According to an optimally tuned hybrid (PBE-based, with a spin-orbit correction), InRbO2 in Pbca has a calculated energy difference ΔEg between the smallest direct and fundamental band gaps using the optimally tuned (OT) hybrid of 0.00 eV. At the r²SCAN+U level, Nd2NiO4 in I4/mmm shows a formation energy from the elements of -2.95 eV/atom. At the r²SCAN+D4 level, PtCuTe in P-3m1 shows a cell volume per atom of 18.9 Å³ per atom. According to r²SCAN+U, CuNa3F6 in R-3 (remark: the magnetic order is undecided) has a net magnetization of 0.10 μB/atom. At the r2SCAN level, Sc12Cs2Ge3S12 in C2/m shows a formation energy from the elements of -1.88 eV/atom. According to HSE06, MoRhYO6 in P21/c has a calculated direct band gap of 2.10 eV. According to a hydrogen-like model (on r²SCAN's band mass), the point defect H_i in Nb2BaO4 in Pbcm (remark: a hydrogen-like estimate) has an EA − E_VBM of the defect (HSE06) of 0.04 eV and an ionisation energy of the defect's deepest level with respect to the nearer band edge (HSE06) of 0.04 eV. At the r2SCAN level, orthorhombic perovskite PbSrO3 shows a density ρ of 7.70 g/cm^3, a decomposition energy ΔEd (compound minus competing phases) of -21 meV per atom and an atomization energy per atom of 4.53 eV/atom. In the lab, PbSrO3 (Pnma) shows a density of 7.828 g/cm³ (perovskite, from unit-cell volume). At the r²SCAN+rVV10 level, BaRh5Sb3 in Cmcm shows a shear modulus G of 48 GPa and an E of 128 GPa. According to r²SCAN+rVV10, SbS2 in C2/m has a formation energy from the elements of -0.24 eV/atom. At the r2SCAN level, Mn2C in Pnnm shows a cell volume per atom of 10.6 Å³ per atom. According to r²SCAN+rVV10, Ni2SbTe2 in P63/mmc has a cell volume per atom of 20.8 Å³ per atom. In the lab, it shows a volume of 20.75 Å³/atom (diffraction). According to r2SCAN, the (100) surface of Cu2SiTe2Se in Cmc21 has an E_surf of 0.20 J/m2. According to r²SCAN+U, MoAg2O5 in P-1 has a shear modulus G of 13 GPa and an E of 36 GPa. At the r2SCAN level, NbTiGdO6 in P21/c shows a formation energy from the elements of -3.38 eV/atom. According to r²SCAN+U, with faces that a learned potential relaxed and DFT didn't, Fe2Zn4O7 in C2/m has a 5 nm particle formation energy from slabs optimized with a machine learning potential rather than DFT of -1.468 eV/atom. At the r2SCAN level, AlNb2 in P42/mnm shows a density ρ of 6.89 g/cm^3, a decomposition energy ΔEd (compound minus competing phases) of -58 meV per atom, an atomization energy per atom of 5.83 eV/atom and an electronic density of states at the Fermi level N(EF) of 0.61 per eV per atom. When AlNb2 (P42/mnm) is measured, the density is 6.9 g/cm³. At the r²SCAN+rVV10 level, a (10-1)-oriented surface of NaAs in P21/c shows an E_surf of 0.43 J/m2. According to r2SCAN, B6Sb in R-3m has a formation energy from the elements of 0.00 eV/atom. According to LDA, a (001)-oriented surface of Nb20TaSc2S40 in P-1 has a WF of 5.35 eV. At the HSE06 level, GeSi2Te4SeS in I212121 shows a calculated direct band gap of 1.75 eV and a calculated SOC-corrected band gap of 1.51 eV. According to PBEsol, a (01-12)-oriented surface of AlCuLi in P3m1 has an E_surf of 1.20 J/m2. According to r²SCAN+rVV10, TlTa4Hf16C16Sb8 in R3m has a cell volume per atom of 17.1 Å³ per atom. According to r²SCAN with the RPA's correction, a neutral O vacancy in LuNb3O6 in P-62m has a RPA-corrected E_f(VX) for the most electronegative element X of 5.96 eV.